Formula & Space group & Case & Functional & Remark & Result & observed \\
\hline
SrPtZn2Ga & No. 44 & - & r²SCAN & - & formation energy from the elements -0.6 eV/atom & - \\
Sc2Hf2BiSb & No. 107 & - & HSE06 & - & mean atomic volume 23 A^3/atom & - \\
Pt2AgAu & No. 10 & - & EAM (force field) & - & VRH shear modulus G 46.78 GPa; Young's modulus (Voigt–Reuss–Hill average) 130.6 GPa; Poisson's ratio from the Hill-averaged bulk and shear moduli 0.396; speed of sound (longitudinal, polycrystalline) 3.826 km s⁻¹; isotropic aggregate VS 1.589 km s⁻¹; Debye characteristic temperature from elastic data 214.3 K & - \\
GeSi11C2 & No. 160 & -2.4% uniaxial deformation along [0001], cell otherwise fixed & r²SCAN & - & average DOS within approximately ±0.4 eV of the Fermi level 0.073 states/eV per atom; E_strain 8.542 meV atom⁻¹; longitudinal stress in uniaxial tension (+) or compression (−) -6.636 GPa & - \\
Cs2KMoBr3F3 & Fmm2 & - & r²SCAN & - & formation energy from the elements -2.3 eV/atom & - \\
ZrZnGe2 & No. 129 & - & PBEsol & - & electrical resistivity at 300 K 29 μΩ cm & - \\
YScAl4 & No. 216 & - & HSE06 & without LO-TO splitting & top zone-centre optical mode 425 cm-1 & - \\
CdGe2Cl6 & No. 12 & - & r2SCAN+rVV10 & - & ρ_calc 3.463 g/cc; average nearest-neighbor distance 2.507 Å; a 16.03 Å; length of lattice vector b 3.854 Å; lattice parameter c 7.300 Å; conventional-cell β 90.24 ° & - \\
beta-MoSi2 & P6222 & - & MACE-MPA-0 (machine-learned potential) & - & formation energy from the elements -0.5 eV/atom & MoSi2 (I4/mmm): formation enthalpy -132 kJ/mol (298 K, Knudsen effusion) \\
YScN2 & R3m & - & PET-MAD-S 1.6 (machine-learned potential) & - & bulk modulus B 164 GPa & - \\
Bi3SbS4Br4 & P1 & +2.4% biaxial strain in the (100) plane, other dimensions held & HSE06+D3(BJ) & - & calculated band gap 2.1 eV & - \\
NaAgPbSnCl6 & No. 146 & - & LDA & doubtful: it includes the strain energy of another functional's geometry & mixing enthalpy with respect to R3 Na2PbSnCl6 and R3 Ag2PbSnCl6 3.963 meV atom⁻¹ & - \\
NbCo3Al2 & No. 123 & - & PBEsol & - & minimum optical phonon frequency ω_min at the Γ point (imaginary modes negative) 136.4 cm-1 & - \\
Y2Co4SiGeAs2 & Amm2 & - & r2SCAN+rVV10 & - & formation energy from the elements -0.7 eV/atom & - \\
hexagonal close-packed palladium & - & - & WC & doubtful & avg. Fermi velocity vF 2.284 10⁵ m/s & - \\
TiPdGe & No. 189 & - & PET-OMat-S (machine-learned potential) & - & minimum optical phonon frequency ω_min at the Γ point (imaginary modes negative) 71.16 cm-1 & - \\
NaRb2TlBr6 & No. 148 & - & PBEsol & - & minimum optical phonon frequency ω_min at the Γ point (imaginary modes negative) 14.74 cm-1; mean high-frequency relative permittivity 3.797; mean long-wavelength refractive index 1.949 & - \\
hexagonal chromium disilicide & - & (0001) in-plane biaxial strain of -1% & HSE06 & - & calculated minimum direct band gap 1.673 eV; E_strain 3.621 meV atom⁻¹; mean in-plane stress σ∥ (positive = tensile) -5.125 GPa & unstrained CrSi2 (P6222): smallest direct gap 0.67 eV (optical absorption) \\
BaSr2Tl3S3Cl3 & No. 8 & (001) in-plane biaxial strain of +2% & r²SCAN & - & ε(0) 11 & - \\
Zr4O & Pm-3m & - & HSE06 & - & calculated band gap 0.0 eV & - \\
WAl & No. 123 & in the TiAl lattice & HSE06 & - & calculated band gap 0.0 eV & - \\
Li4HF3 & No. 221 & shear strain of +1.5% between the [110] and [001] directions & PBEsol & - & calculated band gap 6.8 eV & - \\
KMgCdInSe2S2 & No. 5 & - & HSE06 & - & formation energy from the elements -1.0 eV/atom & - \\
HfTiN2 & No. 141 & - & PBEsol & without LO-TO splitting & top zone-centre optical mode 565 cm-1 & - \\
MgIn2Ru3Ir3Sn3 & No. 44 & - & rMS-RPBEl & doubtful: it includes the strain energy of another functional's geometry & formation energy from the elements -0.2 eV/atom & - \\
CuCd2GaTe4 & No. 82 & - & PBEsol & - & minimum optical phonon frequency ω_min at the Γ point (imaginary modes negative) 39.83 cm-1 & - \\
In4NSb3 & No. 156 & - & r2SCAN+SOC & - & mean atomic volume 30 A^3/atom & - \\
KTlIn2Cl4 & No. 10 & in the RbTlIn2Cl4 lattice & LDA & - & calculated band gap 2.0 eV & - \\
BeCd2ZnTe4 & No. 82 & - & PBEsol & - & bulk modulus B 48 GPa & - \\
Al5P3As2 & No. 5 & - & r²SCAN & - & hole effective mass (harmonic mean over directions) 0.329 m_0 & - \\
Mg2HfTiN4 & P2/m & - & rSCAN & - & hole effective mass (harmonic mean over directions) 0.449 m_0 & - \\
KCd2InSe2S2 & Fmm2 & - & MACE-MPA-0 (machine-learned potential) & - & mean atomic volume 30 A^3/atom & - \\